At the r2SCAN+rVV10 level, W7MoSe16 (No. 187) shows a magnetic moment of 0.00 μB/atom. At the r²SCAN level, the (010) surface of NbSi (Cmcm) (slab: large) shows an adsorption energy of F by r2SCAN of -1.21 eV. At the r²SCAN level, the (20-1) surface of Ca2AgSi2 (C2/m) (remark: on (20−1), N next to Ca, H to Ca and Si) shows a barrier to splitting gaseous NH3 in r2SCAN of 0.06 eV, a barrier to splitting adsorbed NH3 in r2SCAN of 0.88 eV, a transition-state energy for splitting NH3 in r2SCAN of 0.06 eV and an energy of NH3's fragments side by side in r2SCAN of -0.81 eV. At the r²SCAN level, Hf5BSb3 (No. 193) shows a shear modulus of 80 GPa and a Young's modulus of 199 GPa. According to r2SCAN+rVV10, RbHgBr3 (No. 123) has a calculated least direct gap of 2.11 eV. According to r²SCAN, garnet-type Ca3Lu2Ge3O12(110) has a surface energy of 1.77 J/m2. At the optB86b-vdW level, PaNS (No. 62) shows a volume of 16.4 Å³/atom. When Zr3O (R-3c) is measured, the volume is 17.83 Å³/atom (diffraction). According to r²SCAN, Zr3O (No. 155) has a volume of 18.0 Å³/atom.